Computed values

- W<sub>3</sub>NbS<sub>8</sub> in Pmm2, orthorhombic, (010) biaxial strain, ε = -1%: PBE+D3(BJ) volume 17.3 Å³/atom
- Sr3SO6, sheet: PBE0@PBE calculated smallest direct gap 4.812 eV
- GaInNSb in R3m, rhombohedral, -2.4% [0001] uniaxial strain: GGA-PBEsol mean transverse strain 0.690 %
- GaAlP2 in Ima2: GFN1-xTB (tight binding) energy relative to the P-4m2 order 1.931 meV/atom
- AuCdSb in F-43m: LDA (VWN) density of states within about 0.2 eV of the Fermi level 0.291 states/eV per atom, mean Fermi velocity 9.158 10⁵ m/s
- RhCo3 in Pm-3m: PET-OMat-S (machine-learned potential) lowest optical phonon at the zone centre (negative if imaginary) 125.5 cm⁻¹
- NbCrF<sub>6</sub> in I4/mmm, tetragonal: MACE-MPA-0+D3(BJ) (machine-learned potential) volume 17.9 Å³/atom [experiment: volume = 16.22 Å³/atom (293 K, diffraction)]
- technetium mononitride in P6<sub>3</sub>/mmc, hexagonal, (0001) biaxial strain, ε = -1.2%: CHGNet 0.3.0 (machine-learned potential) energy relative to the unstrained cell 1.676 meV/atom, mean in-plane stress, positive in tension -2.418 GPa
- Ge<sub>2</sub>SiC in P3m1, trigonal, at a pressure of 12 GPa: GGA-PBE (remark: doubtful) density of states within about 0.2 eV of the Fermi level 0.270 states/eV per atom
- α-PbO2-type SnO2 in Pbcn: GGA-PBEsol shear modulus (Hill average) 81.57 GPa, Young's modulus (Hill average) 213.1 GPa, Poisson's ratio (Hill average) 0.306, longitudinal speed of sound in a polycrystal 6.461 km/s, transverse speed of sound in a polycrystal 3.416 km/s [experiment: SnO2 (P42/mnm): shear modulus = 101 GPa (single crystal, Voigt-Reuss-Hill average of ultrasonic elastic constants), Young's modulus = 263 GPa (298 K), Poisson's ratio = 0.29 (298 K); SnO2 (cassiterite, P42/mnm): longitudinal speed of sound = 6.95 km/s; SnO2 (rutile, P42/mnm): transverse speed of sound = 3.818 km/s (298 K, Hill average from single-crystal constants, ultrasonic pulse)]
- AlB<sub>3</sub>As<sub>4</sub> in Imm2, orthorhombic: GFN1-xTB (tight binding) (remark: doubtful: it relaxed to a cell whose proportions differ from the given one's by over 8%) volume 16.7 Å³/atom
- rutile titanium(IV) oxide, (001) biaxial strain, ε = +1.5%: MACE-MPA-0+D3(BJ) (machine-learned potential) volume 10.7 Å³/atom [experiment: unstrained TiO2 (P42/mnm): volume = 10.41 Å³/atom (diffraction)]